DFT results

r2SCAN predicts that As6 O1 S2 Sn9(021) in No. 8 has a surface energy of 0.36 J/m2.
r2SCAN gives SrCu2Si in Cmcm a mean energy of a set of vacancies of 1.11 eV.
HSE06 predicts that In1 O12 Sn3 Tl3 in No. 2 has a calculated band gap of 1.55 eV.
r2SCAN gives Hf6Tl4B3 in P-3m1 a density of 12.52 g/cm³, an energy above competing phases of -13 meV/atom, a cohesive energy of 5.41 eV/atom and a states at Fermi level of 0.40 per eV per atom.
r2SCAN gives Dy3 Ge13 Rh4(210) in No. 223 a surface energy of 1.04 J/m2.
r2SCAN predicts that ordered Cs2Ba0.5Ca0.5H4 in No. 129 has an electronic permittivity by r2SCAN of 3.15.
r2SCAN predicts that C7 Ti3 W4 in No. 166 has a formation energy of -0.55 eV/atom.
r2SCAN gives Al1 Ga1 Mo1(131) in No. 63 a surface energy of 1.99 J/m2.
HSE06 predicts that ordered Rb1.5Li0.5ZnMo2O8 in No. 122 has a calculated least direct gap of 5.67 eV.
spin-polarised G0W0 from r²SCAN predicts that Al1 Cu1 F6 in No. 148 (start: r²SCAN) has a margin from the conduction edge up to the lowest empty d level by G0W0 from r2SCAN of 0.00 eV.
r2SCAN predicts that the point defect Vac_N^{×} in Cr1 N33 O15 Ti1 Zr30 in No. 1 has a change of the net moment by a vacancy of 3 μB.
r²SCAN+rVV10 predicts that Bi3 In4 Pb1(110) in No. 140 has a work function of 4.17 eV.
r2SCAN predicts that O2 Rb1 Y1 in No. 166 has a formation energy of -2.96 eV/atom.
r²SCAN+rVV10 gives the point defect S_Cl in As2 Cl9 Rb3 in No. 164 a room-temperature width of the acceptor's emission band of 0.44 eV and a defect's Huang-Rhys factor of 18.8.
r2SCAN gives C-type Sc2O3 a bulk modulus of 182 GPa. Experiment gives it a bulk modulus of 154 GPa.
HSE06 predicts that Al2 Bi1 La1 O6 in No. 36 has a calculated least direct gap of 5.43 eV.
r²SCANh gives KMgAlH6 in P-31c a calculated least direct gap of 4.24 eV, a density of 1.36 g/cm³ and an energy above competing phases of 17 meV/atom.
r²SCAN+U+rVV10 predicts that Cu2 O5 Ru1 in No. 107 has a formation energy of -0.75 eV/atom.
r2SCAN gives ordered In0.25Al0.75P in No. 186 a volume of 21.7 Å³/atom.
r2SCAN gives Fe1 Ru1 Si1 Ti1 in No. 216 a formation energy of -0.71 eV/atom.
HSE06 predicts that Ba2As2O7 in C2/c (carriers: electrons) has a least vertical distance from the electrons' band to the next, near its edge, in HSE06, up to 5 eV of 1.15 eV.
G0W0 from r²SCAN predicts that Cd1 Cl2 in No. 166 has a calculated band gap by G0W0 of 5.94 eV. In the lab, Cd1 Cl2 (R-3m) shows a band gap of 6.4 eV (single crystal, near-normal-incidence reflectance).
r2SCAN predicts that Bi1 O4 Sc1 in No. 29 has a bulk modulus of 142 GPa.
r²SCAN+rVV10 gives Ru3Ge4As3 in Im-3m a bulk modulus of 164 GPa.